[GGA-PBE] rhombohedral LiNbO3 (R3c), (11-20) surface plane, 7.7 Å film: ionization potential = 7.15 eV
[HSE06 hybrid DFT] MoW2Te6, isolated sheet: ionization potential = 5.06 eV
[PBE+D4] InP, (110) thin film, about 8 Å thick: ionization potential = 5.22 eV
[GGA-PBEsol] MgSiO3 (C2/m), (001) surface plane, 5.5 Å film: ionization potential = 6.45 eV
[HSE06@PBE] Zn2SeTe (Pmn21), (100) surface, 4.1 Å film: ionization potential = 6.37 eV
[GGA-PBEsol] CsTlClI (P4mm), (110) surface plane, 3.4 Å film: ionization potential = 4.84 eV
[PW91] galena (PbS) (Fm-3m), (110) surface plane, 4.3 Å film: ionization potential = 4.86 eV; vs expt.: PbS (Fm-3m): ionisation energy 5 eV (photoemission threshold)
[PBE+D3(BJ)] BiSbSTe2 (R3m), isolated sheet, 3 layers (remark: doubtful): ionization potential = 4.08 eV
[GGA-PBE] Zn5S3SeTe (Imm2), (100) surface plane, 4.0 Å film: ionization potential = 5.15 eV
[GGA-PBE] Bi2Sb2Se3Te3 (Cm), (010) surface, 8.4 Å film: ionization potential = 5.19 eV
[GGA-PBEsol] SrCaSbI (P4/mmm), (110) surface plane, 6.6 Å film: ionization potential = 3.93 eV
[revPBE+D3(BJ)] NaBiS2 (R-3m), (11-20) surface plane, 12.2 Å film: ionization potential = 4.68 eV
[GGA-PBE] ZrTiO4 (P21), (001) surface, 5.1 Å film: ionization potential = 4.50 eV
[HSE06@PBE] Li2CaSiO4 (I-42m), (100) surface plane, 7.6 Å film: ionization potential = 8.22 eV
[GGA-PBE] 2H-WS2 (P6_3/mmc), isolated sheet, 2 layers: ionization potential = 5.36 eV; vs expt.: WS2 (R3m): ionisation energy 5.74 eV (film, 1 layer)
[DFT-LDA] YNbO4 (P2/c), (001) surface plane, 8.0 Å film: ionization potential = 7.50 eV
[RPBE+D3] SnSiO4 (P21/c), (010) surface, 6.8 Å film: ionization potential = 7.50 eV
[HSEsol] anti-CdCl2-type Cs2O (R-3m), (11-20) surface, 6.2 Å film: ionization potential = 2.92 eV
[HSE06 hybrid DFT] BN (P-6m2), sheet, 2 layers (remark: doubtful): ionization potential = 6.62 eV
[DFT-LDA] wurtzite AlP, (11-20) surface plane, 11.7 Å film: ionization potential = 5.70 eV
[HSE06@PBE] InGaAlP3 (Cm), (010) surface plane, 4.0 Å film: ionization potential = 6.16 eV
[GGA-PBEsol] InGaAsSb (P3m1), (11-20) surface plane, 8.6 Å film: ionization potential = 4.91 eV
[r2SCAN meta-GGA] MgO, (110) thin film, about 10 Å thick, with Zn for the outermost Mg: ionization potential = 5.90 eV
[GGA-PBEsol] AlN, (10-10) surface plane, 5.4 Å film: ionization potential = 5.76 eV; vs expt.: AlN (P63mc): ionisation energy 9.5 eV (air-exposed epitaxial film, unchanged after sputter and anneal, synchrotron ARUPS)
[HSE06@PBE] WSSe (R3m), isolated sheet, 1 layer (remark: doubtful): ionization potential = 6.01 eV
[PBE0@PBE] GaAlN2 (P3m1), (11-20) surface plane, 7.9 Å film: ionization potential = 6.95 eV
[r²SCANh] Ti2Pt2GeSi (R3m), (11-20) surface plane, 8.3 Å film (remark: doubtful: the step to a band edge, which was taken from another method's bands, may not hold here): ionization potential = 4.47 eV
[GGA-PBE] TiSiO4 (Cmmm), (100) surface plane, 12.6 Å film: ionization potential = 7.56 eV
[vdW-DF-C09] NaO3Cl (P2_1/m), (001) surface plane, 12.4 Å film: ionization potential = 6.60 eV
[HSE06+D3(BJ)] ZnS, (110) thin film, about 10 Å thick: ionization potential = 6.74 eV
[PBE0@PBE] Sn2S3Se (Cm), isolated sheet, 1 layer (remark: doubtful): ionization potential = 7.12 eV
[PBE+D3] berndtite (SnS2) (P-3m1), isolated sheet, 3 layers: ionization potential = 6.91 eV; vs expt.: SnS2 (P-3m1): ionisation energy 6.54 eV